Simulation summary

We ran PBEsol on SnCd2SiSb4 (space group I-42m) (remark: without LO-TO splitting) and found that its maximum zone-center phonon frequency (no LO-TO splitting) is 331 cm⁻¹.
When Pd3Co (space group I4/mmm) is calculated with HSE06 (remark: without LO-TO splitting), the maximum zone-center phonon frequency (no LO-TO splitting) is 206 cm⁻¹.
When Ru2CO (space group R3m) is calculated with PET-OMAD-S (machine-learned potential) (remark: without LO-TO splitting), the maximum zone-center phonon frequency (no LO-TO splitting) is 549 cm⁻¹.
We ran SevenNet-l3i5 (machine-learned potential) on Pt2TiSc (space group Pmma) (remark: without LO-TO splitting) and found that its maximum zone-center phonon frequency (no LO-TO splitting) is 285 cm⁻¹.
We ran PBEsol on In2Pt2AgLa (space group Cccm) (remark: without LO-TO splitting) and found that its maximum zone-center phonon frequency (no LO-TO splitting) is 225 cm⁻¹.
We ran r²SCAN on magnesium hexafluorostannate (MgSnF6) (space group Fm-3m) (remark: without LO-TO splitting) and found that its maximum zone-center phonon frequency (no LO-TO splitting) is 661 cm⁻¹.
When Al3GaIn2Sb6 (space group C222) is calculated with PET-MAD-S 1.6 (machine-learned potential) (remark: without LO-TO splitting), the maximum zone-center phonon frequency (no LO-TO splitting) is 311 cm⁻¹.
When Sc2GeS (space group I-42d) is calculated with r²SCAN (remark: without LO-TO splitting), the maximum zone-center phonon frequency (no LO-TO splitting) is 302 cm⁻¹.
We ran PBEsol on Mg5SSe4 (space group Immm) (at 4 GPa) (remark: without LO-TO splitting) and found that its maximum zone-center phonon frequency (no LO-TO splitting) is 330 cm⁻¹.
We ran r²SCAN on ordered Ga0.25Al0.75N (space group R-3m) (-0.75% uniaxial strain along [1-100]) (remark: without LO-TO splitting) and found that its maximum zone-center phonon frequency (no LO-TO splitting) is 842 cm⁻¹.
When cubic perovskite BaMoO3 (space group Pm-3m) is calculated with PBEsol (remark: without LO-TO splitting), the maximum zone-center phonon frequency (no LO-TO splitting) is 556 cm⁻¹.
We ran PET-MAD-S 1.6 (machine-learned potential) on BiCuBaSe3 (space group P21/m) (remark: without LO-TO splitting) and found that its maximum zone-center phonon frequency (no LO-TO splitting) is 179 cm⁻¹.
We ran rVV10 on ordered MgBr0.5I1.5 (space group Pm) (remark: without LO-TO splitting) and found that its maximum zone-center phonon frequency (no LO-TO splitting) is 258 cm⁻¹.
We ran rVV10 on BiIn2SbTe6 (space group Cm) (+6.75% shear strain between [100] and [010]) (remark: without LO-TO splitting) and found that its maximum zone-center phonon frequency (no LO-TO splitting) is 148 cm⁻¹.
We ran PBEsol on SnV2 (space group I4/mmm) (+2% biaxial strain in the (100) plane) (remark: without LO-TO splitting) and found that its maximum zone-center phonon frequency (no LO-TO splitting) is 288 cm⁻¹.
When InSCl (space group P21/m) is calculated with PET-OMat-S+D3(BJ) (machine-learned potential) (remark: doubtful: it relaxed to a cell whose proportions differ from the given one's by over 8%; without LO-TO splitting), the maximum zone-center phonon frequency (no LO-TO splitting) is 353 cm⁻¹.
When Ni5Zr (space group Cmmm) is calculated with r²SCAN (remark: without LO-TO splitting), the maximum zone-center phonon frequency (no LO-TO splitting) is 262 cm⁻¹.
We ran PBEsol on PtCs2F4Cl2 (space group I4/mmm) (+1% uniaxial strain along [001]) (remark: without LO-TO splitting) and found that its maximum zone-center phonon frequency (no LO-TO splitting) is 554 cm⁻¹.
We ran MACE-MPA-0 (machine-learned potential) on HgRb2Br3Cl (space group Cm) (remark: without LO-TO splitting) and found that its maximum zone-center phonon frequency (no LO-TO splitting) is 249 cm⁻¹.
We ran MACE-MPA-0 (machine-learned potential) on NiZr2Y (space group P4mm) (remark: without LO-TO splitting) and found that its maximum zone-center phonon frequency (no LO-TO splitting) is 181 cm⁻¹.
We ran LDA on galena (lead(II) sulfide) (space group Fm-3m) (+3% shear strain between [110] and [001]) (remark: without LO-TO splitting) and found that its maximum zone-center phonon frequency (no LO-TO splitting) is 84 cm⁻¹. In experiments on unstrained PbS (Fm-3m), the highest zone-centre phonon is 65 cm⁻¹ (at 300 K).
We ran PBEsol on Sc3As2S (space group P-3m1) (remark: without LO-TO splitting) and found that its maximum zone-center phonon frequency (no LO-TO splitting) is 305 cm⁻¹.
When ZnPb4S3Se2 (space group I4mm) is calculated with PET-OMat-S (machine-learned potential) (remark: without LO-TO splitting), the maximum zone-center phonon frequency (no LO-TO splitting) is 239 cm⁻¹.
When BeNaP (space group P-6m2) is calculated with PET-OMAD-S (machine-learned potential) (remark: without LO-TO splitting), the maximum zone-center phonon frequency (no LO-TO splitting) is 646 cm⁻¹.
We ran HSE06 on Ca2Au3Si (space group R-3m) (on the lattice of Ca2Pd3Si) (remark: without LO-TO splitting) and found that its maximum zone-center phonon frequency (no LO-TO splitting) is 325 cm⁻¹.
When Al3In4PAs6 (space group R3m) is calculated with PBEsol (remark: without LO-TO splitting), the maximum zone-center phonon frequency (no LO-TO splitting) is 376 cm⁻¹.
When PbCdF6 (space group R-3) (on the lattice of MgPbF6) is calculated with r²SCAN (remark: without LO-TO splitting), the maximum zone-center phonon frequency (no LO-TO splitting) is 556 cm⁻¹.
We ran HSE06 on In2B3N5 (space group I-4m2) (at 2 GPa) (remark: without LO-TO splitting) and found that its maximum zone-center phonon frequency (no LO-TO splitting) is 1079 cm⁻¹.
We ran HSE06 on Ba3Sr3P3ICl2 (space group Cm) (-1.2% biaxial strain in the (001) plane) (remark: without LO-TO splitting) and found that its maximum zone-center phonon frequency (no LO-TO splitting) is 253 cm⁻¹.
We ran HSE06 on PdRb2F5 (space group P4/mmm) (remark: without LO-TO splitting) and found that its maximum zone-center phonon frequency (no LO-TO splitting) is 541 cm⁻¹.
When Cs2LiInF6 (space group P-3m1) (+1.5% shear strain between [11-20] and [0001]) is calculated with HSE06 (remark: without LO-TO splitting), the maximum zone-center phonon frequency (no LO-TO splitting) is 500 cm⁻¹.
When NbTi2Sb (space group Ama2) is calculated with PBEsol (remark: without LO-TO splitting), the maximum zone-center phonon frequency (no LO-TO splitting) is 286 cm⁻¹.